DFT results

Crystal  Symmetry  Case  Functional  Remark  Result  expt.
TmMn2B2C  I4/mmm, No. 139  -  PBE  -  density of states N(E) averaged over approximately E_F ± 0.2 eV 1.535 states/eV per atom; spin polarization near the Fermi level -73.10 %; maximum local spin moment 2.371 Bohr magnetons  -
GeSiO4  Cmmm, No. 65  -1% isotropic strain within the (100) plane  GW (G0W0 from PBEsol)  -  calculated bandgap 5.42 eV  -
GeC  P3m1  -4.5% biaxial strain in the (0001) plane  PBEsol  -  calculated bandgap 1.65 eV  -
LiCu4PBi2  P4/mmm, No. 123  -  WC  -  formation energy from the elements 0.11 eV atom⁻¹  -
Ti3Ru5RhAl3  P4mm, No. 99  -  revPBE  -  density of states N(E) averaged over approximately E_F ± 0.4 eV 0.438 states/eV per atom  -
lithium metal  Fm-3m, No. 225  -  PBEsol  -  bulk modulus 14 GPa  Li (Im-3m): bulk modulus = 11.6 GPa (experimental value quoted from Kittel's table)
CuAuRe2O8  I-4, No. 82  using the NaAuRe2O8 cell parameters  r²SCAN  -  calculated bandgap 0.75 eV  -
Zn4S3Se  P3m1  -2% uniaxial strain along [11-20]  HSE06@PBE  -  calculated minimum direct band gap 2.624 eV  -
KScTi2O6  Fm-3m  -  PBE  without LO-TO splitting  highest Γ-point phonon frequency 860 1/cm  -
MoCr2Si6  C222, No. 21  +1% isotropic strain within the (001) plane  PBE  doubtful: the gap is so narrow that the bands may be inverted  direction-averaged hole mass m_h (harmonic mean) 0.748 m0  -
Ba2PbSn3O9  P4/mmm  +1.2% shear strain between [100] and [001]  PBE  -  total energy per atom referenced to zero strain 0.543 meV/atom; σ_shear 0.997 GPa  -
SrAl2TiO6  R32, No. 155  -  AM05  doubtful: it includes the strain energy of another functional's geometry  formation energy from the elements -2.88 eV atom⁻¹  -